DFT results

1. HfZrH4 (R-3m): PET-MAD-S 1.6 (machine-learned potential) volume 9.0 Å³ per atom
2. Sr₂IrNiO₆ (strontium iridium nickel oxide) (I4/m), external pressure of 8 GPa: GGA-PBE volume 11.8 Å³ per atom
3. Cd₂SSe (P3m1), P3m1 atomic arrangement with 33% mixed pairs: RPBE volume 29.2 Å³ per atom
4. calcium metastannate (R3m), external pressure of 16 GPa: rigid-ion Morse (force field) (remark: doubtful) volume 11.9 Å³ per atom; vs measured: CaSnO3 (Pm-3m) at ambient pressure: volume 10.97 Å³/atom (diffraction)
5. PtPdSi₂ (platinum palladium silicide) (P2₁/m), +1.2% uniaxial strain parallel to [001]: GGA-PBEsol volume 14.8 Å³ per atom
6. Cu2FeSnSe4 (I-42m): GGA-PBEsol volume 22.2 Å³ per atom
7. ZrHf₃Si₄ (zirconium hafnium silicide) (Pm): MACE-MPA-0 (machine-learned potential) volume 17.2 Å³ per atom
8. BaAl₂ZrO₆ (barium aluminum zirconium oxide) (R32): GGA-PBE volume 11.1 Å³ per atom
9. NiSi2 (Fm-3m): vdW-DF2 volume 14.6 Å³ per atom; vs measured: volume 13.17 Å³/atom (diffraction)
10. Cd₆SSe₅ (Cm): Stillinger-Weber (force field) volume 27.2 Å³ per atom
11. digold sulfide (Pn3̄m): GGA-PBEsol volume 23.9 Å³ per atom; vs measured: volume 21.09 Å³/atom (diffraction)
12. CoNiCuAl₃ intermetallic (P3m1): MACE-MPA-0 (machine-learned potential) volume 12.2 Å³ per atom
13. W2MoSi6 (C222): GGA-PBEsol volume 13.3 Å³ per atom
14. CoCu intermetallic (P6̄m2): r²SCAN volume 11.3 Å³ per atom
15. MgSiNi₃ (Pm3̄m): SevenNet-l3i5 (machine-learned potential) volume 14.1 Å³ per atom
16. PbB₂SiO₆ (R3̄): MACE-MPA-0 (machine-learned potential) volume 10.6 Å³ per atom